First-principles data

Compound, Space group, Method, Mean atomic volume [A^3/atom], experiment
KSrCO3F, P-6m2, SevenNet-l3i5+D3(BJ) (machine-learned potential), 16, "volume = 16.07 Å³/atom (293 K, diffraction)"
ordered CdHf0.5Zr0.5O3, R3, GGA-PBEsol, 13, -
BaSrZrRuO6, Pmmm, MACE-MPA-0 (machine-learned potential), 14, -
Y4PS3, Pm-3m, LDA, 20, -
ordered PdTe0.5Se1.5, P21, GGA-PBEsol, 20, -
Sc2InGaN4, I4/mmm, GGA-PBEsol, 11, -
1T-NiTe2, P-3m1, SevenNet-0 (machine-learned potential), 23, volume = 22.94 Å³/atom (diffraction)
Al6SbPAs4, Cm, GGA-PBE, 24, -
FeI2, P-3m1, rev-vdW-DF2, 30, -
Si3Ge2C3, Fmm2, WC, 13, -
MnCoNi2, F-43m, GGA-PBEsol, 11, -
Sn4Si7Ge, Cm, GFN1-xTB (tight binding), 25, -
MgSnGe2O4, Amm2, rVV10, 17, -
BiSbSTe2, R3m, PBE+D3(BJ), 29, -
ordered Na0.5Li0.5NbO3, R3, MACE-MPA-0 (machine-learned potential), 12, -
GeSiO4, P-421m, PET-OMat-S (machine-learned potential), 9, -
AgBiO2, C2/m, GGA-PBEsol, 18, -
R-Nb2O5, C2/m, MACE-MPA-0 (machine-learned potential), 15, volume = 14.64 Å³/atom (diffraction)
Hf3SSe5, R3, r²SCAN+D3(BJ), 25, -
Se2S, P1, PBE+D3(BJ), 24, -
LaBi2GaBr3, P4/mmm, PET-OMAD-S (machine-learned potential), 32, -
AlCu, P-6m2, EAM (force field), 13, AlCu (C2/m): volume = 14.03 Å³/atom (diffraction)
cubic Ag2O, Pn-3m, GGA-PBEsol, 17, volume = 17.98 Å³/atom (diffraction)
InGa2Al3As6, Cm, GGA-PBEsol, 24, -
SnGeSe4, P21/c, MACE-MPA-0 (machine-learned potential), 27, -
KSbO3, R-3, MACE-MPA-0 (machine-learned potential), 16, volume = 15.11 Å³/atom (diffraction)
MoReS4, Cm, optB88-vdW, 18, -
ordered AlP0.2As0.8, I-4, SevenNet-0 (machine-learned potential), 23, -
ordered Sn0.5Ge0.25Si0.25O2, Pmmm, GGA-PBE, 11, -
Hf2Zr2CN3, C2/m, GGA-PBE, 12, -
Cs4SnPb3F12, Im-3m, GGA-PBEsol, 22, -
Si8Ge3C3Sn2, P3m1, r²SCAN, 18, -